hybrid DFT (HSE06) predicts that Y3IrZn2Al3 in P-62m has a calculated band gap of 0.0 eV.
r²SCAN+D3(BJ) predicts that NaLiMgCl$_4$ in P2/m, monoclinic has a calculated band gap of 6.4 eV.
HSE06+D3(BJ) predicts that ordered In$_{0.25}$Al$_{0.75}$Te in P6$_3$mc, hexagonal has a calculated band gap of 1.1 eV.
hybrid DFT (HSE06) gives AgIn in Cmcm, orthorhombic a calculated band gap of 0.0 eV.
evGW0@r²SCAN gives scheelite-type barium tungsten oxide (-2% biaxial strain in the (001) plane) a calculated band gap of 7.4 eV.
DD-PBE0 gives CsCuS in Cmcm, orthorhombic a calculated band gap of 3.7 eV.
HSE03 gives SrCu2In5 in C2/m a calculated band gap of 0.0 eV.
r²SCAN+D3(BJ) gives BeTe in P4/nmm a calculated band gap of 2.2 eV. In experiments on BeTe (zincblende, F-43m), the band gap is 2.7 eV.
DFT-PBEsol predicts that PdAg in Pmmn, orthorhombic has a calculated band gap of 0.0 eV.
DFT (r2SCAN) predicts that PtAuGa in P6$_3$/mmc, hexagonal (on the lattice of PtNiGa) has a calculated band gap of 0.0 eV.
B1WC gives BaBi$_2$O$_4$ in C2/m, monoclinic a calculated band gap of 3.7 eV.
evGW0@r²SCAN predicts that anti-Ruddlesden-Popper Ca4Sb2O in I4/mmm has a calculated band gap of 2.1 eV.
hybrid DFT (HSE06) gives Tl$_3$TeBr in C2/m, monoclinic (on the lattice of Tl3TeCl) a calculated band gap of 0.9 eV.
HSE12s gives ordered Ba$_{0.5}$Ca$_{0.5}$AuBi in C2/m, monoclinic a calculated band gap of 0.0 eV.
r²SCAN+rVV10 gives GaSb$_3$STe$_5$ in R3m, rhombohedral (at 1 GPa) a calculated band gap of 0.0 eV.
hybrid DFT (HSE06) gives In$_2$GaAsSb$_2$ in Cm, monoclinic a calculated band gap of 0.0 eV.